Computed values

- In2Cr3 (R-3m, No. 166): PET-OMat-S (machine-learned potential) ΔEf 0.3 eV per atom
- GeCdS2 (P4/mmm): rVV10 elastic tensor component C33 136.5 GPa, elastic tensor component C44 29.08 GPa
- SnSi2CGe2 (P3m1, No. 156): r2SCAN+rVV10 (remark: doubtful: it includes the strain energy of another functional's geometry) ΔEf 0.4 eV per atom
- Cd2HgZn3Se6 (P3m1): PBE+D3(BJ) (remark: doubtful: it includes the strain energy of another functional's geometry) ΔEf -0.5 eV per atom
- MoReTe4 (P-6m2), at 1.5 GPa: HSEsol magnetic moment per atom 0.2 μ_B/atom
- HPbOCl (Pnma, No. 62), applied [001]–[010] shear of +6.75%: HSE06@PBE theoretical bandgap energy 4.3 eV
- SbBN2 (Cmm2, No. 35): rev-vdW-DF2 theoretical bandgap energy 0.0 eV
- indium(II) sulfide (R3m, No. 160): DFT-LDA minimum optical phonon frequency ω_min at the Γ point (imaginary modes negative) 46.65 cm^-1
- phenacite-type germanium(IV) nitride: GGA-PBEsol (remark: doubtful) hole effective mass (harmonic mean over directions) 8.359 m₀
- LaYSc2O6 (Cm), +2% biaxial strain in the (001) plane, other dimensions held: vdW-DF-cx theoretical bandgap energy 3.3 eV
- Ti2PbSrO6 (Imm2, No. 44): SevenNet-0 (machine-learned potential) ΔEf -2.8 eV per atom
- TiAl2BaO6 (P4/mmm, No. 123): MACE-MPA-0 (machine-learned potential) (remark: without LO-TO splitting) highest optical phonon frequency at Γ 895 cm^-1
- BiBa4As (Cmcm, No. 63), (100)-plane biaxial strain: +2.25%: WC average DOS within approximately ±0.4 eV of the Fermi level 0.552 states/eV per atom, strain energy Es 8.600 meV atom⁻¹, mean in-plane normal stress in the tension-positive convention 1.480 GPa
- ordered Ga2Sb0.5P1.5As (Cm, No. 8): GFN1-xTB (tight binding) minimum optical phonon frequency ω_min at the Γ point (imaginary modes negative) 29.40 cm^-1
- ordered Ga0.25Al0.75As (P-3m1, No. 164), -3.6% equibiaxial strain in (11-20), other strain components zero: PET-MAD-S 1.6 (machine-learned potential) strain energy Es 33.34 meV atom⁻¹, mean in-plane normal stress in the tension-positive convention -8.788 GPa
- MgCaF4 (Pmn21, No. 31): GGA-PBE average volume per atom 12 Å³/atom
- Ru2TaTi (Fm-3m, No. 225): GGA-PBE (remark: without LO-TO splitting) highest optical phonon frequency at Γ 212 cm^-1
- CoPd2Pt (Cm): MACE-MPA-0 (machine-learned potential) bulk modulus 190 GPa
- Ga2AlInN3P (Pm, No. 6), (001)-plane biaxial strain: -1%: r²SCAN strain energy Es 2.627 meV atom⁻¹, mean in-plane normal stress in the tension-positive convention -2.949 GPa
- wurtzite indium(III) arsenide: DFT-LDA average volume per atom 28 Å³/atom [experiment: InAs (F-43m): volume = 27.79 Å³/atom (diffraction)]
- TiO2-II (Pbcn), -0.75% biaxial strain in the (100) plane: GFN1-xTB (tight binding) hole effective mass (harmonic mean over directions) 1.036 m₀, strain energy Es 1.034 meV atom⁻¹, mean in-plane normal stress in the tension-positive convention -2.438 GPa [experiment: unstrained TiO2 (anatase, I41/amd): hole mass = 0.8 m_e]
- Al3Cu2Ir (Fmm2, No. 42), at the lattice parameters of CoCu2Al3: GGA-PBEsol average DOS within approximately ±0.2 eV of the Fermi level 0.345 states/eV per atom
- MoTe2, sheet: r²SCAN (remark: doubtful) average DOS within approximately ±0.2 eV of the Fermi level 0.153 states/eV per atom
- AsSb3SeTe5 (Cm, No. 8): PBE+D3(BJ) mean distance between the arsenic site and the 3 closest atoms 2.632 Å